DFT results

HSE06 gives HfMoGe in Pnma (+1.5% biaxial strain in the (100) plane) a V/N of 17.3 Å^3/atom.
r2SCAN gives In₄PAs₃ in Pm a V/N of 27.8 Å^3/atom.
r²SCAN+D3(BJ)-ATM predicts that CdVO₃ in Cmcm has a max. atomic spin moment m_s of 0.788 μ_B.
r2SCAN gives Ta₂Nb₂AsP₃ in Pmm2 an E_form of -0.98 eV/atom.
BEEF-vdW gives MnP-type NiSi in Pnma a V/N of 12.3 Å^3/atom. When NiSi (Pnma) is measured, the volume is 12.15 Å³/atom (diffraction).
PBEsol predicts that K₂AgOBr in P4/mmm has a V/N of 24.1 Å^3/atom.
PBEsol gives Ca₂BN₂Cl in R3̄m a C33 of 103.3 GPa, a C44 of 15.98 GPa, a Poisson's ratio from the Hill-averaged bulk and shear moduli of 0.330, a polycrystalline longitudinal sound velocity of 6.054 km s⁻¹, a polycrystalline shear wave velocity of 3.050 km s⁻¹ and a θ_D from elastic constants of 394.7 K.
PBEsol+DMFT gives RhAl₇ in P4/mmm a largest local d moment surviving at long times in the paramagnet of 0.035 μ_B, a maximum short-time (τ = 0) d-shell moment of 1.123 μ_B and a quasiparticle mass enhancement of 1.014.
HISS gives Ba2CdIn in Immm a theoretical energy band gap of 0.00 eV.
PBEsol gives HfCo₂Ag in P4/mmm (on the lattice of HfCo2Cu) (remark: without LO-TO splitting) a maximum zone-center phonon frequency (no LO-TO splitting) of 286 cm⁻¹.
HSE06+D3(BJ) gives ZrTiSnS₆ in P3m1 (+2% uniaxial strain along [11-20], other dimensions held) a theoretical E_g^dir of 1.120 eV, a strain energy per atom of 3.798 meV/atom and a uniaxial stress σ (positive in tension) of 2.904 GPa.
r²SCAN+rVV10 predicts that CoPt in Pmma (remark: not the ground state) has an E_form of -0.11 eV/atom. As measured, CoPt (P4/mmm) has a formation enthalpy of -25 kJ/mol (thermochemical compilation).
PBEsol predicts that MnAlF5 in Immm has a total magnetic moment per atom of 0.71 μB/atom.
r2SCAN gives Sc₃Ni₂Zn in P4/mmm a theoretical density of 5.322 g/cc, a mean NN distance of 2.751 Å, a lattice parameter a of 3.201 Å, a c lattice constant of 9.672 Å and an average nearest-neighbor distance at the 14-coordinate Ni site of 2.933 Å.
WC gives Cs₂ZnF₅ in P4/mmm (+1% biaxial strain in the (001) plane) (remark: doubtful: the average over energy may be far from the value at the Fermi level itself, and can even change the other way) a D(E) averaged from about 0.2 eV below to about 0.2 eV above E_F of 0.879 states/eV per atom.
r2SCAN predicts that SiN in Pnnm has a V/N of 12.5 Å^3/atom.
HSE12s predicts that Hf₂PdAu in Fm3̄m has a theoretical energy band gap of 0.00 eV.
optB88-vdW gives GaSb₃Se₄Te₂ in R3m (+1.6% biaxial strain in the (0001) plane) a V/N of 29.2 Å^3/atom.
r2SCAN gives TiNi4 in I4/m a V/N of 11.3 Å^3/atom.
r2SCAN gives InPd2Cu in Fm-3m a V/N of 15.3 Å^3/atom.
MACE-MPA-0 (machine-learned potential) predicts that Cd₂Mn₅Te₇ in R3m (remark: not the ground state) has an E_form of -0.24 eV/atom.
PET-OMat-S (machine-learned potential) gives Ru₂Al₇ in P3̄1m an E_form of -0.24 eV/atom.
PBEsol gives In₃Al₂As₅ in R3m (at 4 GPa) a theoretical E_g^dir of 0.490 eV.
PBEsol gives VAu in Pmma a theoretical density of 13.91 g/cc, a mean NN distance of 2.699 Å, a lattice parameter a of 4.436 Å, a b-axis lattice constant of 2.704 Å, a c lattice constant of 4.934 Å and an average nearest-neighbor distance at the 12-coordinate Au site of 2.763 Å.